{"formula": "K2MgC2O6", "sg": "R-3m, no. 166", "xc": "r2SCAN", "calculated bandgap [eV]": 4.8}
{"formula": "T2-MgAl2C2", "sg": "P-3m1", "case": "+1% uniaxial strain along [11-20]", "xc": "PBEsol+D3(BJ)", "remark": "doubtful", "hole effective mass m_h* harmonically averaged over directions [m0]": 0.604}
{"formula": "Ruddlesden-Popper dibarium stannate", "sg": "I4/mmm, no. 139", "case": "uniaxially strained by +0.8% along [001]", "xc": "GLLB-SC", "hole effective mass m_h* harmonically averaged over directions [m0]": 1.765}
{"formula": "BInN2", "sg": "I-42d, no. 122", "xc": "PBEsol", "C33 [GPa]": 247.6, "C44 [GPa]": 173.4, "VRH Poisson's ratio": 0.271, "polycrystalline longitudinal elastic wave velocity v_l [km/s]": 7.675, "isotropic aggregate V_S [km/s]": 4.300, "θ_D^el [K]": 671.4}
{"formula": "rock-salt lead(II) selenide", "sg": "Fm-3m, no. 225", "xc": "B3LYP", "calculated bandgap [eV]": 1.5, "measured": "band gap 0.27 eV (powder, diffuse reflectance)"}
{"formula": "RuIrGeSi", "sg": "P4mm, no. 99", "xc": "r2SCAN", "basal-plane ρλ [10⁻¹⁶ Ω m²]": 10.61, "product of resistivity and electron mean free path along the c direction [10⁻¹⁶ Ω m²]": 9.838}
{"formula": "beta-sodium azide", "case": "+3% strain along [0001], no Poisson relaxation", "xc": "mBJ", "conduction-band effective mass [m0]": 2.08}
{"formula": "hcp titanium", "case": "4.5 GPa", "xc": "r2SCAN", "product of resistivity and electron mean free path along the c direction [10⁻¹⁶ Ω m²]": 10.15}
{"formula": "RhAg", "sg": "P3m1, no. 156", "xc": "r2SCAN", "calculated bandgap [eV]": 0.0}
{"formula": "hcp lutecium", "case": "+3% (0001) biaxial strain", "xc": "PBE", "D(E) averaged from about 0.2 eV below to about 0.2 eV above E_F [states/eV per atom]": 1.732, "avg. Fermi velocity v_F [10⁵ m/s]": 2.948, "E_strained − E_unstrained [meV per atom]": 16.09, "average in-plane stress (tensile positive) [GPa]": 2.959}
{"formula": "alpha-calcium metal", "case": "2 GPa", "xc": "PBEsol", "calculated bandgap [eV]": 0.0, "measured": "Ca (Fm-3m) at ambient pressure: band gap 0 eV (a metal, no gap)"}
{"formula": "NbZrN2", "sg": "P4/nmm", "xc": "SevenNet-0 (machine-learned potential)", "remark": "without LO-TO splitting", "highest-frequency Γ mode without LO–TO splitting [cm⁻¹]": 468}
{"formula": "face-centered cubic zirconium", "xc": "PET-OMAD-S (machine-learned potential)", "average volume per atom [Å^3/atom]": 22, "measured": "Zr (Im-3m): volume 23.72 Å³/atom (diffraction)"}
{"formula": "WGe", "sg": "P-6m2, no. 187", "xc": "r2SCAN", "calculated bandgap [eV]": 0.0}
{"formula": "zinc-blende ZnTe", "case": "(001)-plane biaxial strain: +1.6%, cell clamped out of plane", "xc": "PBEsol", "E_strained − E_unstrained [meV per atom]": 3.233, "average in-plane stress (tensile positive) [GPa]": 1.647}
{"formula": "LiCa3", "sg": "Pm-3m, no. 221", "xc": "PET-OMAD-S (machine-learned potential)", "average volume per atom [Å^3/atom]": 36}